Computed values

* Ti3Rh6Sn2Ge (space group Immm): HSE06 cell volume per atom 14.9 A^3/atom
* Co2Ni3As2 (space group Ibam): PET-OMat-S (machine-learned potential) cell volume per atom 11.8 A^3/atom
* Te (tellurium) (space group P212121): PET-OMAD-S (machine-learned potential) cell volume per atom 34.3 A^3/atom [experiment: Te (P3121): volume 33.99 Å³/atom (diffraction)]
* Zr2V3Ir (space group P63/mmc): PBEsol cell volume per atom 16.1 A^3/atom